Computed values

Zr4In2AlGa in Cmmm, #65; r²SCAN+D3(BJ); volume 20.2 Å³/atom
SnZn4O5 in Immm, #71; DFT-PBEsol; density of states within about 0.2 eV of the Fermi level 0.064 states/eV per atom
alpha-PbO2-type tin dioxide in Pbcn, #60; HSE12s; onset of strong absorption (10 per μm) 5.253 eV; reflectance at 589 nm 9.841 %; refractive index at 589 nm 1.914; extinction coefficient at 589 nm 0.000; refractive index at 193 nm 2.148; extinction coefficient at 193 nm 0.318 [lab value: SnO2 (cassiterite, P42/mnm): refractive index 1.9968 (at 589 nm)]
Ca4HfPtO8 in P2/m, #10, -1.5% isotropic strain within the (010) plane; DFT-PBEsol; calculated band gap 1.18 eV
Sr2P2O5 in Immm, #71, lattice fixed to that of Sr2B2O5; hybrid DFT (HSE06); calculated band gap 0.00 eV
post-perovskite manganese metagermanate; DFT-PBEsol (remark: not the ground state); largest spin moment on one atom 4.447 μB [lab value: MnGeO3 (orthopyroxene (enstatite type), Pbca): ordered moment 4.27 μB (for Mn, 1.1 K, second Mn sublattice, neutron diffraction)]
PdAu3Sn6 in P3m1, #156; DFT-PBEsol; volume 23.1 Å³/atom
MgSnSe2 in P4/nmm; N12-SX; reflectance at 589 nm 47.64 %; refractive index at 589 nm 4.410; refractive index at 193 nm 1.593; extinction coefficient at 193 nm 1.799
LiCrS2 in C2/m, #12; DFT-PBEsol; largest spin moment on one atom 2.525 μB [lab value: LiCrS2 (P-3m1): ordered moment 2.26 μB (for Cr, powder neutron diffraction)]
calcium tetraborate in Cmcm, #63, +2.4% isotropic strain within the (001) plane; DFT (r2SCAN); lattice constant a 11.30 Å; lattice constant b 7.087 Å; lattice constant c 5.141 Å; density 3.150 g/cm³; mean distance to the nearest neighbour 1.524 Å; shortest distance from B to its first shell of neighbours 1.403 Å
NbPt3S4Se4 in P3m1, at 1 GPa; r²SCAN+D3(BJ); volume 19.9 Å³/atom
2H-silver gallium oxide in P6_3/mmc, #194; DFT (r2SCAN) (remark: without LO-TO splitting); highest zone-center phonon 697 cm-1 [lab value: AgGaO2 (3-layer polytype, R-3m): highest zone-centre phonon 674 cm⁻¹ (powder, Raman)]